Simulation summary

SnSb2Te4 (R-3m); r2SCAN+rVV10 with independent particles and HSE06's gap, at long wavelengths; static birefringence Δn (IPA): 0.466; independent-particle refractive index in the long-wavelength limit: 6.46
tungsten oxytetrachloride (P4); an independent-particle absorption spectrum (r2SCAN+D4, shifted to HSE06's gap); high-frequency dielectric constant ε∞ in the independent-particle approximation: 4.19; static birefringence Δn (IPA): 0.283; independent-particle refractive index in the long-wavelength limit: 2.05; computed optical absorption edge minus bandgap: 0.17 eV
Th₃Ru (C2/m); r2SCAN meta-GGA; solar absorption efficiency of a flat surface: 29 %; localised surface plasmon Q factor (−ε1/ε2) for 633 nm light: 0.55; reflectivity at 633 nm: 70 %; visible light transmittance of a film 10 nm thick: 17 %; difference in %R between polarizations (λ = 633 nm): 6 points; principal plasma energy ratio ħω_p,mid/ħω_p,max: 0.76
elpasolite Cs₂KLuF₆, gap: HSE06, wavelength: 589, thickness: 500; an independent-particle absorption spectrum (r2SCAN, shifted to HSE06's gap); computed optical absorption edge minus bandgap: 0.28 eV; variation of the optical absorption onset with polarisation: 0.00 eV
MgPtCd₂ (Fm3̄m); r2SCAN meta-GGA; ΔHf: -0.3 eV per atom
Rh₆PbAs₄ (P6̄m2); DFT (PBE); density: 10.55 g/cm3; energy above the convex hull of competing phases: 18 meV per atom; crystal binding energy relative to isolated atoms: 4.87 eV per atom; density of states at the Fermi energy: 0.61 per eV per atom
CsPd₂Se₃ (R3̄m); r2SCAN+rVV10; wavenumber of the softest optical phonon: 42 cm⁻¹; highest Γ-point phonon frequency including LO–TO splitting: 249 cm⁻¹
BaIn₂H₂ (P3̄m1); r2SCAN meta-GGA; ΔHf: -0.5 eV per atom
Ag₂FeGaS₄ (I4̄); HSE06 hybrid DFT; computed VBM–CBM gap: 1.9 eV
claudetite II (As2O3) (P21/c); HSE06+D3; mean atomic volume: 16 A^3/atom; vs experiment: volume = 15.30 Å³/atom (diffraction)
Li₂HgSeI₂ (Cmc2₁); r2SCAN+rVV10; lowest optical phonon frequency at Γ: 25 cm⁻¹; highest Γ-point phonon frequency including LO–TO splitting: 364 cm⁻¹; mean polar phonon frequency: 38 cm⁻¹
magnesium orthostannate (Cmmm); r2SCAN meta-GGA; ΔHf: -2.4 eV per atom
rubidium metaarsenite (I4̄); r2SCAN meta-GGA; density: 3.79 g/cm3; energy above the convex hull of competing phases: 22 meV per atom; crystal binding energy relative to isolated atoms: 3.95 eV per atom
2H-LiNbSe2 (P63/mmc); QSGW with the vertex; Eg (QSGW with vertex corrections): 1.09 eV; smallest direct gap in vertex-corrected quasiparticle self-consistent GW: 1.66 eV
NaLi3Hg2 (P6/mmm); r2SCAN meta-GGA; solar absorption efficiency of a flat surface: 24 %; localised surface plasmon Q factor (−ε1/ε2) for 555 nm light: 1.91; reflectivity at 555 nm: 73 %; visible light transmittance of a film 10 nm thick: 55 %; difference in %R between polarizations (λ = 555 nm): 22 points; principal plasma energy ratio ħω_p,mid/ħω_p,max: 0.80
Na₆Li₂Hg (P4/nmm); r2SCAN, from the optical spectrum; plasma frequency of the conduction electrons: 5.21 eV
Ba2LaBiO6 (C2/m); HSE06 hybrid DFT; net spin moment: 0.0 Bohr magnetons per atom
nitrosyl fluoride (Pnma); HSE06 hybrid DFT; computed minimum vertical gap between the valence and conduction bands: 5.00 eV
NaAl₅Ge (P4/nmm), pair: Al Ge; PET-MAD, in a cluster expansion on structures that the potential relaxed and DFT didn't; antisite concentration at 1000 K from a cluster expansion fitted to a machine-learned potential: 0.1 %; chemical ordering energy from a cluster expansion fitted to a machine-learning potential: 143 meV per atom
yellow-phase rubidium tin iodide (Pnma); r2SCAN+rVV10; net spin moment: 0.0 Bohr magnetons per atom
Te₆O₁₁Cl₂ (P2₁); r2SCAN+D4; ΔHf: -1.0 eV per atom
LiLa₃O (Pm3̄m), no spin; r2SCAN meta-GGA; density: 5.48 g/cm3; crystal binding energy relative to isolated atoms: 4.39 eV per atom; density of states at the Fermi energy: 0.978 per eV per atom
Ca₅Sb₂O₂ (I4/mmm); HSE06 hybrid DFT; net spin moment: 0.0 Bohr magnetons per atom
Ba2CaF6 (I4/mmm); r2SCAN, of the electrons alone, at long wavelengths; refractive index n: 1.505; birefringence: 0.008